| Crystal | Space group | System | Method | Remark | Result | experiment |
|---|---|---|---|---|---|---|
| lithium niobate-type zinc metagermanate | - | Na substitutional on Zn, 1 in 8 | r2SCAN+D3(BJ) | doubtful: the moment doesn't fit the electron count, so bands are partly filled on this k-mesh | calculated largest energy gap near the Fermi level 2.555 eV; calculated gap between the highest occupied and lowest unoccupied levels 0.000 eV | - |
| tetragonal ordered Cd0.8Zn0.2S0.8Te0.2 | I-4m2 | As substitutional on S (next to 4 Cd), 1 in 12 | DFT-PBEsol | - | calculated largest energy gap near the Fermi level 0.521 eV; calculated gap between the highest occupied and lowest unoccupied levels 0.000 eV | - |
| rhombohedral Ag3CuO2 | R-3m | N substitutional on O, 1 in 8 | hybrid DFT (HSE06) | - | calculated largest energy gap near the Fermi level 1.033 eV; calculated gap between the highest occupied and lowest unoccupied levels 0.000 eV | - |
| monoclinic gold(III) phosphate | C2/c | - | DFT (LDA) | - | calculated largest energy gap near the Fermi level 2.042 eV; calculated gap between the highest occupied and lowest unoccupied levels 1.661 eV | - |
| tetragonal Cs2TeI4 | I4/mmm | neutral Te vacancy, 28-atom cell | DFT (LDA) | - | calculated largest energy gap near the Fermi level 1.373 eV; calculated gap between the highest occupied and lowest unoccupied levels 0.000 eV | - |
| rutile germanium(IV) oxide | - | Sn substitutional on Ge, 1 in 16 | r2SCAN+D3(BJ) | - | calculated largest energy gap near the Fermi level 2.484 eV; calculated gap between the highest occupied and lowest unoccupied levels 2.484 eV | undoped GeO2 (rutile, P42/mnm): optical gap = 5.35 eV (direct-allowed transition) |
| MgZn3Sn2O8 | Imm2 | Ga substituting for Zn (6-fold site), 1 in 6 | r2SCAN+rVV10 | - | calculated largest energy gap near the Fermi level 1.562 eV; calculated gap between the highest occupied and lowest unoccupied levels 0.000 eV | - |
| monoclinic Pb3SnS4 | P21/m | neutral S vacancy (next to 5 Pb and 1 Sn), 32-atom cell | DSH | - | calculated largest energy gap near the Fermi level 0.622 eV; calculated gap between the highest occupied and lowest unoccupied levels 0.622 eV | - |
| orthorhombic dimagnesium silicate | Cmc21 | Co substitutional on Mg (6-fold site), 8.33% Co | DFT (r2SCAN) | - | calculated largest energy gap near the Fermi level 1.669 eV; calculated gap between the highest occupied and lowest unoccupied levels 1.669 eV | undoped Mg2SiO4 (forsterite, olivine, Pnma): band gap = 8.8 eV (approximate) |
| ZnIn2SnP4 | I-42m | - | vdW-DF3-opt2 | - | calculated largest energy gap near the Fermi level 0.485 eV; calculated gap between the highest occupied and lowest unoccupied levels 0.485 eV | - |
| rhombohedral CaMgSc4O8 | R3m | Ag substitutional on Ca, 1 in 4 | DFT (r2SCAN) | - | calculated largest energy gap near the Fermi level 2.503 eV; calculated gap between the highest occupied and lowest unoccupied levels 0.657 eV | - |
| rock-salt yttrium(III) nitride | Fm-3m | vanadium substitutional on Y, 1 in 16 | DFT (r2SCAN) | - | calculated largest energy gap near the Fermi level 0.892 eV; calculated gap between the highest occupied and lowest unoccupied levels 0.000 eV | undoped YN (Fm-3m): band gap = 1.5 eV |
| zinc-blende ZnSe | - | Pt substitutional on Zn, 1 in 16 | r2SCAN+rVV10 | - | calculated largest energy gap near the Fermi level 0.788 eV; calculated gap between the highest occupied and lowest unoccupied levels 0.000 eV | undoped ZnSe (zincblende, F-43m): band gap = 2.67 eV |
| alpha-germanium(II) sulfide | - | Nb substitutional on Ge, 1 in 16 | hybrid DFT (HSE06) | - | calculated largest energy gap near the Fermi level 0.928 eV; calculated gap between the highest occupied and lowest unoccupied levels 0.928 eV; net magnetic moment of the simulation cell (spin only) 3 Bohr magnetons; highest spin moment of any atom 1.745 Bohr magnetons | undoped GeS (orthorhombic layered, Pnma): band gap = 1.69 eV (80 K, optical absorption) |
| rhombohedral ordered Sc0.4In0.4Ga0.2N | R3m | neutral antisite Ga on the In sublattice (site 1 of 2), 30-atom cell | hybrid DFT (HSE06) | - | calculated largest energy gap near the Fermi level 2.878 eV; calculated gap between the highest occupied and lowest unoccupied levels 2.878 eV | - |
| monoclinic ordered InSe0.75S0.25 | Pm | neutral S vacancy, 32-atom cell | HSE06+D3(BJ) | - | calculated largest energy gap near the Fermi level 1.093 eV; calculated gap between the highest occupied and lowest unoccupied levels 1.093 eV | - |
| monoclinic ordered Cs1.5Rb0.5CuP | Pm | - | DFT (r2SCAN) | - | calculated largest energy gap near the Fermi level 0.972 eV; calculated gap between the highest occupied and lowest unoccupied levels 0.972 eV | - |
| orthorhombic Ga2AlPAs2 | Imm2 | Pb substitutional on Ga (next to 2 As and 2 P), under -1% of biaxial strain in the (010) plane ({100} on the underlying tetragonal axes), 25% Pb | mBJ | - | calculated largest energy gap near the Fermi level 0.576 eV; calculated gap between the highest occupied and lowest unoccupied levels 0.000 eV | - |
| KNa2PO3S | Cm | Se substituting for S, 1 in 4 | r2SCAN+D3(BJ)-ATM | - | calculated largest energy gap near the Fermi level 4.565 eV; calculated gap between the highest occupied and lowest unoccupied levels 4.565 eV | - |
| monoclinic K2CdAsH | P21/m | neutral H vacancy, 30-atom cell | DD-RSH-CAM | - | calculated largest energy gap near the Fermi level 1.078 eV; calculated gap between the highest occupied and lowest unoccupied levels 1.078 eV; net magnetic moment of the simulation cell (spin only) 1 Bohr magnetons | - |
| AgNCO | P21/m | - | HSE06+D3(BJ) | - | calculated largest energy gap near the Fermi level 3.332 eV; calculated gap between the highest occupied and lowest unoccupied levels 3.332 eV | - |
| trigonal ScGa2Al3N6 | P3m1 | neutral N vacancy (site 2 of 6), 36-atom cell | hybrid DFT (HSE06) | - | calculated largest energy gap near the Fermi level 1.420 eV; calculated gap between the highest occupied and lowest unoccupied levels 1.028 eV; net magnetic moment of the simulation cell (spin only) 1 Bohr magnetons; highest spin moment of any atom 0.090 Bohr magnetons | - |
| LiNbO3-type nickel titanium trioxide | - | - | DFT (LDA) | not the ground state | calculated largest energy gap near the Fermi level 0.643 eV; calculated gap between the highest occupied and lowest unoccupied levels 0.643 eV | - |
| Ag3PSe4 | Pmn21 | - | TM | - | calculated largest energy gap near the Fermi level 0.647 eV; calculated gap between the highest occupied and lowest unoccupied levels 0.647 eV | - |